Simulation summary

Calculations on Lu4NiGa12 (Im-3m) with DFT (PBE) yield a lattice constant a of 8.500 Å.

With DFT (PBE), we obtain for orthorhombic AsTaTe4 (Cmmm) (at 0.5 GPa) a lattice constant a of 9.637 Å, a lattice constant b of 9.765 Å, a lattice constant c of 3.969 Å, a density of 6.815 g/cm³ and a mean distance to the nearest neighbour of 2.787 Å.

Calculations on monoclinic ordered GeSe0.75Te0.25 (Pm) (-1.2% biaxial strain in the (001) plane) with r2SCAN+rVV10 yield a lattice constant a of 4.528 Å, a lattice constant b of 3.845 Å, a lattice constant c of 11.28 Å, a density of 5.541 g/cm³, a mean distance to the nearest neighbour of 2.568 Å and a shortest distance from Te to its first shell of neighbours of 2.708 Å.

Calculations on K2SnTe3 (Cmce) (-0.75% biaxial strain in the (010) plane) with DFT (PBE) yield a lattice constant a of 23.21 Å, a lattice constant b of 8.825 Å, a lattice constant c of 8.762 Å, a density of 4.291 g/cm³, a mean distance to the nearest neighbour of 3.054 Å and a shortest distance from Sn to its first shell of neighbours of 2.771 Å. Experimentally, K2SnTe3 (Cmce) has a = 23.151, b = 8.628, c = 8.654 Å (170 K, diffraction, on the paper's own axes).

With DFT (r2SCAN), we obtain for trigonal ScInAlN3 (P-3m1) (P-3m1 order with 33% unlike pairs) a lattice constant a of 3.126 Å, a lattice constant c of 15.27 Å, a density of 5.883 g/cm³ and a mean distance to the nearest neighbour of 2.177 Å.

Calculations on delta′-Ti2N (I41/amd) (+1.5% biaxial strain in the (001) plane) with DFT (PBE) yield a lattice constant a of 4.211 Å, a lattice constant c of 8.794 Å, a density of 4.675 g/cm³, a mean distance to the nearest neighbour of 2.040 Å, a shortest distance from N to its first shell of neighbours of 2.040 Å and a longest distance from N to its first shell of neighbours of 2.111 Å. When unstrained Ti2N (P42/mnm) is measured, the density is 4.913 g/cm³ (X-ray density). When unstrained Ti2N (delta', ThSi2 type, I41/amd) is measured, a = 4.198, c = 8.591 Å (298 K, composition about 38 at.% N).

Calculations on monoclinic AgSbBr4 (P2/m) (at 1 GPa) with DFT (LDA) yield a lattice constant a of 6.221 Å, a lattice constant b of 3.985 Å, a lattice constant c of 6.705 Å, a density of 5.492 g/cm³, a mean distance to the nearest neighbour of 2.734 Å and a mean distance from the Ag site to its 6 nearest neighbours of 2.722 Å.

With DFT (PBEsol), we obtain for SnSiO4 (Cmmm) (-1.5% biaxial strain in the (010) plane) a lattice constant a of 6.181 Å, a lattice constant b of 6.460 Å, a lattice constant c of 2.912 Å, a density of 6.020 g/cm³, a mean distance to the nearest neighbour of 1.816 Å and a shortest distance from Sn to its first shell of neighbours of 1.991 Å.

With DFT (PBEsol), we obtain for tetragonal ordered W0.75Mo0.25O3 (I4mm) (+1.2% biaxial strain in the (001) plane) a lattice constant a of 7.615 Å, a lattice constant c of 7.802 Å, a density of 6.163 g/cm³, a mean distance to the nearest neighbour of 1.839 Å, a shortest distance from Mo to its first shell of neighbours of 1.742 Å and a longest distance from Mo to its first shell of neighbours of 1.912 Å.

Calculations on orthorhombic SmMn4GeSi (Pnnm) with DFT (PBE) yield a lattice constant a of 6.885 Å, a lattice constant b of 15.14 Å and a lattice constant c of 3.919 Å.

Calculations on monoclinic MgSnGe2Sb4 (Cm) (+3% uniaxial strain along [010]) with DFT (r2SCAN) yield a lattice constant a of 11.41 Å, a lattice constant b of 6.423 Å, a lattice constant c of 8.118 Å, a density of 5.960 g/cm³, a mean distance to the nearest neighbour of 2.840 Å and a shortest distance from Mg to its first shell of neighbours of 2.917 Å.

Calculations on FeCu3 (P4/mmm) (+2.4% biaxial strain in the (001) plane) with DFT (PBEsol) yield a lattice constant a of 3.617 Å, a lattice constant c of 3.553 Å, a density of 8.804 g/cm³, a mean distance to the nearest neighbour of 2.535 Å, a shortest distance from Fe to its first shell of neighbours of 2.535 Å and a longest distance from Fe to its first shell of neighbours of 2.558 Å.

Calculations on tetragonal KBa4Sb3O (I4/mcm) (-1% uniaxial strain along [001]) with DFT (PBE) yield a lattice constant a of 8.980 Å, a lattice constant c of 16.67 Å, a density of 4.792 g/cm³, a mean distance to the nearest neighbour of 2.894 Å, a shortest distance from O to its first shell of neighbours of 2.567 Å and a longest distance from O to its first shell of neighbours of 2.567 Å. When unstrained KBa4Sb3O (I4/mcm) is measured, a = 8.824, c = 16.594 Å.

With DFT (PBE), we obtain for fluorite CdF2 (Fm-3m) a lattice constant a of 5.491 Å, a density of 6.033 g/cm³, a mean distance to the nearest neighbour of 2.378 Å, a shortest distance from F to its first shell of neighbours of 2.378 Å and a longest distance from F to its first shell of neighbours of 2.378 Å. In the lab, it shows a = 5.41 Å (CaF2 type) and a density of 6.382 g/cm³ (293 K).

Calculations on GaAl3N4 (C2/m) (-2% biaxial strain in the (001) plane) with DFT (PBEsol) yield a lattice constant a of 10.09 Å, a lattice constant b of 3.237 Å, a lattice constant c of 10.31 Å, a density of 4.368 g/cm³, a mean distance to the nearest neighbour of 1.895 Å and a shortest distance from Ga to its first shell of neighbours of 1.911 Å.

Calculations on Zr5CO4 (R-3m) (at 6 GPa) with DFT (PBEsol) yield a lattice constant a of 3.233 Å, a lattice constant c of 38.60 Å, a density of 7.586 g/cm³, a mean distance to the nearest neighbour of 2.248 Å and a mean distance from the O site to its 6 nearest neighbours of 2.273 Å.

With DFT (PBE), we obtain for monoclinic ordered Ga0.5Al1.5BP3 (Cm) (-1.5% biaxial strain in the (100) plane) a lattice constant a of 13.81 Å, a lattice constant b of 3.559 Å, a lattice constant c of 8.633 Å, a density of 2.895 g/cm³, a mean distance to the nearest neighbour of 2.140 Å and a shortest distance from P to its first shell of neighbours of 1.986 Å.

Calculations on wurtzite CdO (P63mc) (+2% biaxial strain in the (0001) plane) with DFT (PBEsol) yield a lattice constant a of 3.710 Å, a lattice constant c of 5.433 Å, a density of 6.583 g/cm³, a mean distance to the nearest neighbour of 2.194 Å, a shortest distance from Cd to its first shell of neighbours of 2.194 Å and a longest distance from Cd to its first shell of neighbours of 2.243 Å. When unstrained CdO (Fm-3m) is measured, the density is 8.15 g/cm³ (293 K, crystalline).

Calculations on LaLuO3 (C2/m) with DFT (PBE) yield a lattice constant a of 13.44 Å, a lattice constant b of 3.841 Å, a lattice constant c of 6.438 Å, a density of 8.096 g/cm³, a mean distance to the nearest neighbour of 2.255 Å and a β of the conventional cell of 116.6 °.

Calculations on D022 TaAl3 (I4/mmm) (+2% uniaxial strain along [110]) with DFT (PBEsol) yield a lattice constant a of 3.864 Å, a lattice constant c of 8.471 Å, a density of 6.878 g/cm³, a mean distance to the nearest neighbour of 2.703 Å, a shortest distance from Al to its first shell of neighbours of 2.703 Å and a longest distance from Al to its first shell of neighbours of 2.867 Å. In the lab, unstrained TaAl3 (DO22, I4/mmm) shows a = 3.84, c = 8.56 Å. In the lab, unstrained TaAl3 (I4/mmm) shows a density of 7.02 g/cm³ (given as specific gravity).

With DFT (PBE), we obtain for ZnPb3 (Fm-3m) a lattice constant a of 7.717 Å, a density of 9.928 g/cm³, a mean distance to the nearest neighbour of 3.342 Å and a shortest distance from Pb to another atom of 3.342 Å.

With DFT (r2SCAN), we obtain for TeMoO6 (P4/mmm) (at 2.5 GPa) a lattice constant a of 3.758 Å, a lattice constant c of 7.510 Å, a density of 5.003 g/cm³ and a mean distance to the nearest neighbour of 1.877 Å.

With DFT (PBEsol), we obtain for orthorhombic Si3GeSn2 (Imm2) a lattice constant a of 4.080 Å, a lattice constant b of 4.139 Å, a lattice constant c of 17.62 Å, a density of 4.401 g/cm³, a mean distance to the nearest neighbour of 2.470 Å and a shortest distance from Si to its first shell of neighbours of 2.404 Å.

With PBE+D3(BJ), we obtain for orthorhombic LaSbN2I2 (Pmm2) (at 4 GPa) a lattice constant a of 3.785 Å, a lattice constant b of 4.086 Å, a lattice constant c of 9.385 Å, a density of 6.206 g/cm³ and a mean distance to the nearest neighbour of 2.469 Å.

With DFT (PBE), we obtain for rhombohedral ordered Hf0.5Zr0.5C (R-3m) (at 10 GPa) a lattice constant a of 3.265 Å, a lattice constant c of 15.99 Å, a density of 9.914 g/cm³, a mean distance to the nearest neighbour of 2.303 Å, a shortest distance from Zr to its first shell of neighbours of 2.319 Å and a longest distance from Zr to its first shell of neighbours of 2.319 Å.

Calculations on tetragonal ordered In0.5Al0.5Sb (P-4m2) (at 4 GPa) with DFT (LDA) yield a lattice constant a of 4.334 Å, a lattice constant c of 6.102 Å, a density of 5.582 g/cm³, a mean distance to the nearest neighbour of 2.623 Å, a shortest distance from Al to its first shell of neighbours of 2.594 Å and a longest distance from Al to its first shell of neighbours of 2.594 Å.

Calculations on tetragonal Sr2TiNbO6 (P4/mmm) with DFT (PBE) yield a lattice constant a of 4.007 Å, a lattice constant c of 8.007 Å, a density of 5.322 g/cm³, a mean distance to the nearest neighbour of 2.149 Å, a shortest distance from Ti to its first shell of neighbours of 1.993 Å and a longest distance from Ti to its first shell of neighbours of 2.004 Å.

With DFT (PBEsol), we obtain for monoclinic Co2PtNiSi4 (Pm) (-0.5% biaxial strain in the (001) plane) a lattice constant a of 5.133 Å, a lattice constant b of 3.316 Å, a lattice constant c of 5.792 Å, a density of 8.152 g/cm³, a mean distance to the nearest neighbour of 2.278 Å and a shortest distance from Pt to its first shell of neighbours of 2.373 Å.

With DFT (PBEsol), we obtain for tetragonal ordered HfGe0.5Si0.5O4 (I-4) (at 12 GPa) a lattice constant a of 4.719 Å, a lattice constant c of 10.21 Å, a density of 8.557 g/cm³, a mean distance to the nearest neighbour of 1.768 Å, a shortest distance from Hf to its first shell of neighbours of 2.068 Å and a longest distance from Hf to its first shell of neighbours of 2.226 Å.

Calculations on monoclinic GdPrIr2Si2 (P21/c) with PBE+U yield a lattice constant a of 10.85 Å, a lattice constant b of 5.819 Å, a lattice constant c of 7.653 Å and a β of the conventional cell of 90.50 °.

Calculations on trigonal ordered GaSe0.625S0.375 (P3m1) (-1.5% biaxial strain in the (0001) plane) with PBE+D3(BJ) yield a lattice constant a of 3.651 Å, a lattice constant c of 31.66 Å, a density of 4.767 g/cm³, a mean distance to the nearest neighbour of 2.409 Å, a shortest distance from Ga to its first shell of neighbours of 2.358 Å and a longest distance from Ga to its first shell of neighbours of 2.450 Å.

Calculations on Ba2SrIrO6 (Fm-3m) with DFT (PBEsol) (remark: not the ground state) yield a lattice constant a of 8.518 Å, a density of 6.992 g/cm³, a mean distance to the nearest neighbour of 2.183 Å, a shortest distance from Sr to its first shell of neighbours of 2.336 Å and a longest distance from Sr to its first shell of neighbours of 2.336 Å.